Computed values

Compound, Space group, Case, experiment, Method, Mean atomic volume [A^3/atom]
cubic Al2 Ni1 Pt1, Fm-3m, -, -, PET-OMat-S (machine-learned potential), 13.5
cubic Au1 In1 Ti6, Pm-3, 1.5 GPa, -, HSE06, 16.9
tetragonal Mn1 Pd6 Ti1, P4/mmm, -, -, PET-OMat-S (machine-learned potential), 15.1
tetragonal Pd2 Ti1 Zr1, P4/mmm, under biaxial strain of -1.5% in the (001) plane, -, MS-PBEl, 16.8
C24H12B2N4S4, P-1, at 0.5 GPa, "C24H12B2N4S4 (P-1) at ambient pressure: volume 12.65 Å³/atom (173 K, diffraction)", vdW-DF3-opt1, 11.3
tetragonal Ba1 La1 Pt1, P4/nmm, -, -, PBEsol, 32.7
SnS, P-6m2, -, SnS (Pnma): volume 24.31 Å³/atom (diffraction), PBEsol, 23.1
trigonal Mg1 S3 Sr2, P-3m1, -, -, PET-OMAD-S (machine-learned potential), 23.2
Ti6CrMn5, Cmmm, -, -, PBEsol, 12.9
tetragonal Ag2 Cu1 Pb1 Se4, I-4, -, -, PBEsol, 25.4
Ag4InGaB2S8, C2, -, -, PBEsol, 18.9
orthorhombic Cu3 Mn1 Ni1 Pd4, Fmm2, -, -, MACE-MPA-0 (machine-learned potential), 13.7
orthorhombic In1 K1 S2, Pna2_1, under biaxial strain of -1% in the (100) plane, unstrained In1 K1 S2 (C2/c): volume 27.91 Å³/atom (diffraction), PBEsol, 27.6
HfNi2Ru4Zn, Amm2, -1.5% biaxial strain in the (001) plane, -, PBEsol, 13.3
tetragonal Co2 Rh1 Sc3, I4/mmm, 1.5 GPa, -, MACE-MPA-0 (machine-learned potential), 15.7
orthorhombic Bi4 Cd3 Mg1 Nb4, Amm2, -, -, PBEsol, 22.5